| Crystal | Symmetry | System | Method | Remark | Result | experiment |
|---|---|---|---|---|---|---|
| Ni3Cu | P4/mmm | - | LDA | - | average volume per atom 10 Å3/atom | - |
| monoclinic AlKO8Se2 | C2/m, #12 | - | r²SCAN | - | average K-site bond length (2 nearest neighbors) 2.803 angstrom | - |
| trigonal Hf4PtS6Se4 | P3m1, #156 | - | BEEF-vdW | - | heat of formation -1.3 eV per atom | - |
| triclinic Ag2Ga2Mg2S5Se | P1, #1 | - | r²SCAN | - | average volume per atom 23 Å3/atom | - |
| rhombohedral Cl3Si | R-3, #148 | at a pressure of 8 GPa | RS-DDH | - | computed energy band gap 6.9 eV | - |
| tetragonal Zr4NiSi (zirconium nickel silicide) | I422, #97 | - | PBEsol | without LO-TO splitting | ω_max(Γ) 344 cm^-1 | - |
| tetragonal AgBO4Sn | I-4, #82 | - | r²SCAN | - | computed energy band gap 1.1 eV | - |
| Ti2GaO | R3m | - | LDA | - | average volume per atom 12 Å3/atom | - |
| rhombohedral BrHHfTe | R3m, #160 | - | rev-vdW-DF2 | - | single-crystal elastic constant C13 9.64 GPa; single-crystal elastic constant C33 43.70 GPa; single-crystal elastic constant C44 9.78 GPa; Poisson's ratio (Hill) 0.251 | - |
| monoclinic Ba4GeS4Se4Si | Pm, #6 | - | r²SCAN | - | ρ_calc 4.414 g cm⁻³; mean distance to the closest neighbouring atom 2.505 angstrom; unit-cell parameter a 6.979 angstrom; unit cell dimension b 6.879 angstrom; unit-cell parameter c 9.048 angstrom; angle between the a and c axes of the conventional cell 108.6 degrees | - |
| tetragonal BaCaO6SrW | I-4, #82 | - | r²SCAN | doubtful: the cell and its end members may not have kept one structure | excess enthalpy over a mechanical mixture of I4/m Ba2CaWO6 and I4/m Sr2CaWO6 5.520 meV atom⁻¹ | - |
| tetragonal Mg2Sc2Ni intermetallic | I4/mmm, #139 | (001) in-plane biaxial strain of +2%, no out-of-plane cell relaxation | HSE06 | - | lowest zone-center optical phonon frequency (negative if imaginary) 101.2 cm^-1 | - |
| trigonal InSnTe3 (indium tin telluride) | P-31m, #162 | - | optB88-vdW | - | average volume per atom 35 Å3/atom | - |
| cubic Cl6Cs2Ge | Fm-3m, #225 | - | PBEsol | - | heat of formation -1.5 eV per atom | formation enthalpy = -1451 kJ/mol (single crystal, 298 K) |
| Ti2Mo | I4/mmm | - | r2SCAN+SOC | - | heat of formation 0.0 eV per atom | - |
| orthorhombic TaW3Nb2 intermetallic | Cmm2, #35 | at the lattice parameters of TaW3Mo2 | r²SCAN | - | mean distance to the closest neighbouring atom 2.715 angstrom; d_avg (Nb site to first-shell neighbours) 2.904 angstrom | - |
| orthorhombic HgPb3SeTe3 | Amm2, #38 | - | r²SCAN | - | unit-cell parameter a 4.573 angstrom; unit cell dimension b 12.25 angstrom; unit-cell parameter c 9.634 angstrom; ρ_calc 7.900 g cm⁻³; mean distance to the closest neighbouring atom 2.917 angstrom | - |
| monoclinic CdSnO3 (cadmium tin oxide) | C2/m, #12 | - | rVV10 | without LO-TO splitting | ω_max(Γ) 627 cm^-1 | - |
| tetragonal CoPt4Ni intermetallic | P4/mmm, #123 | ε_[100] = +2.25%, uniaxial | LDA | - | net magnetic moment μ 0.6 μB/atom | - |
| monoclinic BiSbSeTe2 | P2/m, #10 | - | HSE12 | - | computed Eg (direct) 0.640 eV | - |
| trigonal InGa3P4 (indium gallium phosphide) | P3m1, #156 | - | vdW-DF3-opt1 | - | average volume per atom 22 Å3/atom | - |
| orthorhombic Ag3Si (silver silicide) | Cmmm, #65 | - | LDA | - | average volume per atom 16 Å3/atom | - |
| orthorhombic Cu2GeSTe2 | Imm2, #44 | ε_[001] = +3%, uniaxial | PET-OMat-S (machine-learned potential) | - | lowest zone-center optical phonon frequency (negative if imaginary) 53.17 cm^-1 | - |
| monoclinic ScNbO4 (scandium niobium oxide) | P2/c, #13 | at the lattice parameters of AlNbO4 | HSE06 | - | computed Eg (direct) 4.995 eV | unstrained ScNbO4 (monoclinic wolframite-type, P2/c): band gap = 4.8 eV (powder, UV-vis diffuse reflectance) |
| Ba4P2FBr | P2/m | - | mTASK | - | conduction-band effective mass 0.52 mₑ | - |
| Pd3FeCu2 | P4/mmm | - | BLYP | - | DOS within ~0.2 eV of EF 0.531 states/eV per atom; spin polarization near the Fermi level -58.22 %; largest local magnetic moment (spin contribution) 3.234 μ_B | - |
| monoclinic PbMg5Se6 (lead magnesium selenide) | C2/m, #12 | - | r²SCAN | - | conduction-band effective mass 0.41 mₑ | - |
| trigonal MoAlN2 (molybdenum aluminum nitride) | P3m1, #156 | - | r²SCAN | - | DOS within ~0.2 eV of EF 0.735 states/eV per atom; average band velocity magnitude at EF 2.347 10⁵ m/s | - |
| Al4NP2Bi | Pmm2 | - | r²SCAN | - | ρ_calc 4.180 g cm⁻³; mean distance to the closest neighbouring atom 2.263 angstrom; unit-cell parameter a 3.730 angstrom; unit cell dimension b 3.773 angstrom; unit-cell parameter c 11.09 angstrom; d_avg (Al site to first-shell neighbours) 2.219 angstrom | - |
| In4GaP5 | R3m | - | HSE06 | - | conduction-band effective mass 0.10 mₑ | - |
| BiSb3S4Te2 | Pm | - | r2SCAN+D3(BJ) | - | heat of formation -0.2 eV per atom | - |
| kappa-Co3AlC | Pm-3m | - | TASK | - | DOS within ~0.2 eV of EF 0.475 states/eV per atom | - |